Ti3Cr2C2N3 (No. 107) (under 8 GPa pressure) was studied in vdW-DF2, where its density of states within about 0.2 eV of the Fermi level equals 0.432 states/eV per atom, its spin polarisation near the Fermi level equals 11.74 % and its largest spin moment on one atom equals 2.480 μB.

Within DFT (PBEsol), Mn5Mo2 (No. 139) (remark: doubtful) is found to have a net magnetic moment of 0.75 μB/atom.

YLu2NbO7 (No. 63) (at the lattice parameters of LaLu2NbO7) was studied in DFT (r2SCAN), where its calculated smallest direct gap equals 3.255 eV.

C16H8Te3 (No. 19) was studied in HSE06+D3(BJ), where its calculated smallest direct gap equals 2.785 eV.

Rb2CaMgSb2 (No. 115) (+1% [001] uniaxial strain, lateral dimensions fixed) was studied in PBEsol+D3 (remark: doubtful), where its hole mass (harmonic mean over directions) equals 0.820 m_e.

Within TASK, Li2SrSe2 (No. 164) is found to have a calculated smallest direct gap of 5.107 eV.

ErAgS2 (No. 109) was studied in DFT (r2SCAN), where its density of states within about 0.2 eV of the Fermi level equals 1.158 states/eV per atom, its spin polarisation near the Fermi level equals -93.80 % and its largest spin moment on one atom equals 2.890 μB.

Measurements on Lu2V2O7 (Fd-3m) at ambient pressure find an ordered moment of 0.95 μB (powder, for V, 5 K, SQUID saturation moment per V). pyrochlore Lu2V2O7 (No. 227) (under 8 GPa pressure) was studied in hybrid DFT (HSE06), where its largest spin moment on one atom equals 0.994 μB.